Benchmark for KScP2O7 (P21/c)

Volume
- calculated, DFT (r2SCAN): 14.22 Å³/atom
- expt.: 14.15 Å³/atom (293 K, diffraction)